First-principles data

WMo2Si6 (space group C222) | PET-OMat-S+D3(BJ) (machine-learned potential) | shear modulus (Hill average): 148.3 GPa | Young's modulus (Hill average): 364.3 GPa | Poisson's ratio (Hill average): 0.228 | longitudinal speed of sound in a polycrystal: 7.413 km/s | transverse speed of sound in a polycrystal: 4.400 km/s | elastic Debye temperature: 615.2 K
LaCuOSe (space group P4/nmm), (100) surface, 8.0 Å film | HSE | electron affinity: 1.85 eV
rhombohedral BiTiLa2O6 (space group R3, rhombohedral), neutral interstitial H (H_i), 30-atom supercell, elemental reference states | GGA-PBE | formation energy: -0.13 eV
E-phase NiTiSi, (001) facet, t_film = 10.5 Å | MACE-MPA-0 (machine-learned potential) | surface energy: 2.47 J/m2
tetragonal Hg2Mg (space group I4/mmm, tetragonal), (100) facet, t_film = 5.9 Å | GGA-PBEsol | calculated band gap: 0.00 eV [measured: bulk Hg2Mg (tI6 (MoSi2), I4/mmm): band gap 0 eV (a metal, no gap)]
trigonal VSe2 (space group P-3m1, trigonal), nanosheet, number of layers: 1 | vdW-DF-cx | magnetic moment: 0.16 μB/atom
Zr3N2 (space group R-3c), C substituting for N, 1 in 12 | MACE-MPA-0 (machine-learned potential) | substitution energy: 1.80 eV
tetragonal MnCoKAs2 (space group I-4m2, tetragonal), (100) facet, t_film = 7.6 Å | DFT-LDA | work function: 3.98 eV
tetragonal NbTiO4 (space group P-42_1m, tetragonal) | GGA-PBE (remark: doubtful) | density of states within about 0.4 eV of the Fermi level: 0.517 states/eV per atom | spin polarisation near the Fermi level: 26.48 %
SnS2 (space group Fd-3m), (001) surface, 10.4 Å film | GGA-PBE | ionization potential: 5.77 eV [measured: SnS2 (2H polytype, hexagonal layered, P-3m1): ionisation energy 6.44 eV (single crystal, (001) face, 300 K, XPS valence band and secondary electron cut-off)]
tetragonal ordered Sn0.5Si0.5 (space group I-4m2, tetragonal) | DFT-LDA | density of states within about 0.4 eV of the Fermi level: 0.404 states/eV per atom | energy of mixing from Sn and Si in the I41/amd structure: 198.5 meV/atom
rhombohedral Zr4Y3LaO14 (space group R-3m, rhombohedral) | PW91 (remark: doubtful) | hole mass (harmonic mean over directions): 0.914 m_e
orthorhombic Al4BSbAs4 (space group Imm2, orthorhombic) | GGA-PBEsol | calculated band gap: 0.93 eV
2H-WSSe, nanosheet, 4-layer-thick film | r2SCAN+D3(BJ) (remark: doubtful: the gap is so narrow that the bands may be crossed or inverted) | calculated smallest direct gap: 0.192 eV [measured: WSSe (alloy, P63/mmc): optical gap 1.77 eV (1 layer, micro-photoluminescence peak)]
MnP-type FeP, (100) facet, t_film = 7.6 Å | r²SCAN (remark: not the ground state; doubtful: it includes the strain energy of another functional's geometry) | surface energy: 2.43 J/m2
tetragonal CuCdTh4 (space group I422, tetragonal) | DFT-LDA | density of states within about 0.4 eV of the Fermi level: 1.229 states/eV per atom